DFT results

Calculations on HfGa2-type TiAl2 with PBE yield a lattice constant a of 3.967 Å and a lattice constant c of 24.32 Å. As measured, it has a = 3.967, c = 24.297 Å. With r²SCAN, we obtain for an As-for-Si substitution (next to 2 Mo, 5 Si and 3 W) in W2MoSi6 (space group C2/m, No. 12) (on 1 of 30 sublattice sites) a lattice constant a of 8.450 Å, a lattice constant b of 3.215 Å, a lattice constant c of 9.650 Å, a mean distance from the doped site to its 10 nearest neighbours of 2.648 Å and a change in volume per atom of 0.505 %. Calculations on ZrHfS2Se2 (space group P-3m1) with PBE+D3(BJ) yield a lattice constant a of 3.680 Å and a lattice constant c of 11.77 Å. Calculations on Sn2Si6C7Ge (space group P3m1, No. 156) with PBEsol yield a lattice constant a of 3.260 Å and a lattice constant c of 22.15 Å. Calculations on a N-for-O substitution in geikielite (magnesium titanate) (4.17% N doping) with PBEsol yield a lattice constant a of 5.055 Å, a lattice constant c of 13.88 Å, a mean distance from the doped site to its 4 nearest neighbours of 2.084 Å and a change in volume per atom of 0.578 %. With PBEsol, we obtain for Pt substituting for Cr in NaCrSe2 (space group R-3m) (25% Pt) a lattice constant a of 3.738 Å, a lattice constant c of 20.22 Å, a mean distance from the doped site to its 6 nearest neighbours of 2.558 Å and a change in volume per atom of 1.160 %. Calculations on full-Heusler VCo2Sn with PBE yield a lattice constant a of 6.021 Å. Experimentally, it has a = 5.98 Å (L2_1). With r²SCAN, we obtain for a S-for-Sb substitution in half-Heusler ZrCoSb (on 1 of 8 sublattice sites) a lattice constant a of 6.026 Å, a mean distance from the doped site to its 4 nearest neighbours of 2.562 Å and a change in volume per atom of -1.917 %. Calculations on Cl substituting for S in ZrOS (space group P213) (1 in 8) with PBEsol yield a lattice constant a of 5.680 Å, a mean distance from the doped site to its 11 nearest neighbours of 2.908 Å and a change in volume per atom of 0.176 %. With PBEsol, we obtain for MoSiO4 (space group Cmmm, No. 65) a lattice constant a of 6.348 Å, a lattice constant b of 6.550 Å, a lattice constant c of 2.685 Å, a density of 5.594 g/cm³, a mean distance to the nearest neighbour of 1.812 Å and a mean distance from Mo to its 6 nearest neighbours of 2.010 Å. Calculations on NbMo3S7Se (space group P3m1, No. 156) with PBE+D3(BJ) yield a lattice constant a of 3.202 Å and a lattice constant c of 24.09 Å. With PBEsol, we obtain for a S-for-C substitution (next to 5 Ta and 1 Ti) in Ta3TiC4 (space group C2/m, No. 12) (12.5% S doping) a lattice constant a of 10.52 Å, a lattice constant b of 3.183 Å, a lattice constant c of 5.494 Å, a mean distance from the doped site to its 6 nearest neighbours of 2.426 Å and a change in volume per atom of 5.503 %. Calculations on lutetium nickel borocarbide (space group I4/mmm, No. 139) with PBE yield a lattice constant a of 3.469 Å and a lattice constant c of 10.57 Å. As measured, it has a = 3.464, c = 10.631 Å (diffraction). With PBE, we obtain for CsKPdBr4 (space group Pmmm, No. 47) a lattice constant a of 4.663 Å, a lattice constant b of 7.509 Å and a lattice constant c of 8.082 Å. With LDA, we obtain for a Co-for-Pt substitution (site 2 of 3) in Pt3PdSi4 (space group Pm, No. 6) (16.7% Co-doped, at a (010) biaxial strain of +1.5% (ordered structure's axes)) a lattice constant a of 5.622 Å, a lattice constant b of 3.414 Å, a lattice constant c of 6.016 Å, a mean distance from the doped site to its 10 nearest neighbours of 2.576 Å and a change in volume per atom of -2.529 %. Calculations on a Ti-for-Mn substitution in MnPtGa (space group P63/mmc, No. 194) (16.7% Ti doping) with LDA yield a lattice constant a of 4.272 Å, a lattice constant c of 5.260 Å, a mean distance from the doped site to its 14 nearest neighbours of 2.778 Å and a change in volume per atom of 0.949 %. With LDA, we obtain for a Ge-for-N substitution in niobium nitride (space group I41md, No. 109) (10% Ge doping) a lattice constant a of 2.926 Å, a lattice constant c of 10.41 Å, a mean distance from the doped site to its 6 nearest neighbours of 2.381 Å and a change in volume per atom of 6.013 %. With r²SCAN, we obtain for an As-for-N substitution (site 1 of 3) in ordered Ta0.4Nb0.6N (space group C2, No. 5) (20% As doping) a lattice constant a of 10.92 Å, a lattice constant b of 5.349 Å, a lattice constant c of 4.303 Å, a mean distance from the doped site to its 6 nearest neighbours of 2.436 Å and a change in volume per atom of 13.11 %. With PBEsol, we obtain for an In-for-Sn substitution (next to 1 Ge and 3 Si) in ordered Sn0.25Ge0.375Si0.375 (space group P3m1, No. 156) (on 1 of 8 sublattice sites) a lattice constant a of 4.084 Å, a lattice constant c of 13.49 Å, a mean distance from the doped site to its 4 nearest neighbours of 2.536 Å and a change in volume per atom of -0.373 %. Calculations on In2SeS (space group R3m) with PBE+D3(BJ) yield a lattice constant a of 3.960 Å and a lattice constant c of 24.51 Å. Calculations on ZrNbW2N4 (space group Pmm2, No. 25) with PBEsol yield a lattice constant a of 2.943 Å, a lattice constant b of 5.572 Å and a lattice constant c of 5.099 Å. Calculations on a Bi-for-Ge substitution (site 2 of 2) in SnGeSiN4 (space group Pm, No. 6) (on 1 of 4 sublattice sites) with PBEsol yield a lattice constant a of 8.286 Å, a lattice constant b of 3.155 Å, a lattice constant c of 8.097 Å, a mean distance from the doped site to its 4 nearest neighbours of 2.217 Å and a change in volume per atom of 4.857 %. Calculations on Hg substituting for Cd in Ag5CdSn2 (space group Pmm2) (1 in 4) with PBEsol yield a lattice constant a of 4.738 Å, a lattice constant b of 6.064 Å, a lattice constant c of 5.240 Å, a mean distance from the doped site to its 12 nearest neighbours of 3.025 Å and a change in volume per atom of 0.238 %. With PBE, we obtain for a Co-for-Si substitution (site 1 of 3) in ordered NiGe0.25Si0.75 (space group Pm, No. 6) (on 1 of 12 sublattice sites) a lattice constant a of 5.316 Å, a lattice constant b of 3.273 Å, a lattice constant c of 5.781 Å, a mean distance from the doped site to its 8 nearest neighbours of 2.513 Å and a change in volume per atom of -0.171 %. With PBE, we obtain for P substituting for Ge (next to 4 Ge) in SnGe2 (space group P-3m1) (1 in 16) a lattice constant a of 4.305 Å, a lattice constant c of 10.43 Å, a mean distance from the doped site to its 4 nearest neighbours of 2.529 Å and a change in volume per atom of -0.056 %. With rev-vdW-DF2, we obtain for SnPtSSe3 (space group Pm, No. 6) a lattice constant a of 6.519 Å, a lattice constant b of 3.782 Å and a lattice constant c of 11.08 Å. Calculations on BaPbNb2O6 (space group P4/mmm, No. 123) with PBE yield a lattice constant a of 5.804 Å and a lattice constant c of 4.099 Å. Calculations on ordered Cd0.5Hg0.5S0.5Te0.5 (space group R3m, No. 160) with PBEsol yield a lattice constant a of 4.368 Å, a lattice constant c of 21.46 Å, a density of 6.642 g/cm³, a mean distance to the nearest neighbour of 2.598 Å and a shortest distance between two atoms of 2.505 Å. Calculations on Bi substituting for Ge in Si2CGe (space group P-4m2) (12.5% Bi) with PBEsol yield a lattice constant a of 3.455 Å, a lattice constant c of 5.117 Å, a mean distance from the doped site to its 4 nearest neighbours of 2.554 Å and a change in volume per atom of 2.459 %. With rev-vdW-DF2, we obtain for GeSb2Se2Te2 (space group R3m, No. 160) a lattice constant a of 4.163 Å and a lattice constant c of 39.86 Å. Calculations on InGa2As2Sb (space group P3m1, No. 156) with PBEsol yield a lattice constant a of 4.218 Å, a lattice constant c of 10.34 Å, a density of 5.478 g/cm³, a mean distance to the nearest neighbour of 2.537 Å and a shortest distance between two atoms of 2.457 Å. With r²SCAN, we obtain for a Bi-for-Sb substitution in ordered AlAs0.75Sb0.25 (space group Pmm2, No. 25) (on 1 of 4 sublattice sites) a lattice constant a of 4.107 Å, a lattice constant b of 8.227 Å, a lattice constant c of 5.807 Å, a mean distance from the doped site to its 4 nearest neighbours of 2.674 Å and a change in volume per atom of 0.472 %.